DFT results

BV2 (space group P-3m1)
functional: GGA-PBEsol
cell volume per atom: 11.1 A^3/atom

CuAgCdGeS2Se2 (space group C2, No. 5)
functional: HSE
cell volume per atom: 23.2 A^3/atom

HfCo6Ga5 (space group Cmmm, No. 65)
functional: PET-OMat-S (machine-learned potential)
cell volume per atom: 12.6 A^3/atom

MnPt3Sb8 (space group R-3, No. 148)
functional: MACE-MPA-0 (machine-learned potential)
remark: not the ground state
cell volume per atom: 23.1 A^3/atom

Zr3TiFe4H4 (space group Fmm2, No. 42)
functional: PET-OMat-S (machine-learned potential)
cell volume per atom: 10.9 A^3/atom

LuInTeSe (space group Cm, No. 8)
functional: r²SCAN
cell volume per atom: 31.7 A^3/atom

KLiO (space group Cmce)
functional: r²SCAN
cell volume per atom: 14.5 A^3/atom

ScZrSe3 (space group P-6c2, No. 188)
functional: SevenNet-0 (machine-learned potential)
cell volume per atom: 24.8 A^3/atom

ordered In0.4Ga0.6P (space group I-4m2, No. 119)
functional: GGA-PBEsol
cell volume per atom: 22.1 A^3/atom

Bi2S2Se (space group Immm, No. 71)
functional: GGA-PBEsol
cell volume per atom: 29.4 A^3/atom

ordered CoAl1.5Ga0.5 (space group Pn-3m, No. 224)
functional: GGA-PBEsol
cell volume per atom: 14.6 A^3/atom

BeMg2Te2Se (space group Cm, No. 8)
functional: GGA-PBEsol
cell volume per atom: 27.1 A^3/atom

NbSn2Se2S4 (space group C2/m)
functional: HSE06+D3(BJ)
cell volume per atom: 21.9 A^3/atom

LaPdSi (space group Fdd2, No. 43)
functional: r²SCAN
cell volume per atom: 22.4 A^3/atom

W3B (space group Cmcm, No. 63)
functional: PET-MAD-S 1.6 (machine-learned potential)
cell volume per atom: 13.3 A^3/atom

Ta4CrC4 (space group I4/m, No. 87)
functional: r²SCAN
cell volume per atom: 11.6 A^3/atom

InNbO4 (space group P2/c, No. 13)
functional: HSE
cell volume per atom: 12.0 A^3/atom
expt.: volume = 11.96 Å³/atom (diffraction)

VMo3Ga2C2 (space group P3m1, No. 156)
functional: PET-MAD-S 1.6 (machine-learned potential)
cell volume per atom: 12.9 A^3/atom

MoSSe (space group R3m, No. 160)
functional: rVV10
cell volume per atom: 19.9 A^3/atom

V6MoMn (space group P4/mmm, No. 123)
functional: GGA-PBEsol
cell volume per atom: 12.8 A^3/atom

FeNiPt5 (space group Imm2, No. 44)
functional: SevenNet-0 (machine-learned potential)
cell volume per atom: 14.3 A^3/atom

PbCdSn2Te4 (space group Imma)
functional: GGA-PBEsol
cell volume per atom: 30.6 A^3/atom

SrPbSSe (space group R3m)
functional: MACE-MPA-0 (machine-learned potential)
cell volume per atom: 29.2 A^3/atom

CaAg2 (space group C2/c)
functional: PET-OMAD-S (machine-learned potential)
cell volume per atom: 22.3 A^3/atom
expt.: CaAg2 (Imma): volume = 23.05 Å³/atom (diffraction)

MgRh2 (space group P6_3/mmc, No. 194)
functional: GGA-PBEsol
cell volume per atom: 15.5 A^3/atom

TaNi3Pd3Al (space group Fmm2, No. 42)
functional: GGA-PBEsol
cell volume per atom: 13.1 A^3/atom

Pt4PdAu (space group P4/mmm)
functional: EAM (force field)
cell volume per atom: 15.3 A^3/atom

La2CrGa6 (space group Fm-3m, No. 225)
functional: r²SCAN
remark: not the ground state
cell volume per atom: 20.7 A^3/atom

Pd3AuCu (space group C2/c, No. 15)
functional: GGA-PBEsol
cell volume per atom: 14.6 A^3/atom

Co3NiCu6 (space group C2, No. 5)
functional: r²SCAN
cell volume per atom: 11.2 A^3/atom

AlGaSbAs (space group Cmmm)
functional: PET-OMAD-S (machine-learned potential)
cell volume per atom: 27.1 A^3/atom

AgGaSe2 (space group P-4m2)
functional: LC-ωPBE
cell volume per atom: 23.9 A^3/atom
expt.: AgGaSe2 (I-42d): volume = 24.26 Å³/atom (diffraction)